r²SCAN predicts that CaMoO$_{4}$ (C2/c) has a computed largest eigenvalue gap in the neighborhood of the Fermi level of 3.806 eV and a computed gap between the highest occupied and lowest unoccupied levels of 3.806 eV. Experimentally, CaMoO4 (tetragonal scheelite, I41/a) has a band gap of 4.5 eV (single crystal, optical absorption).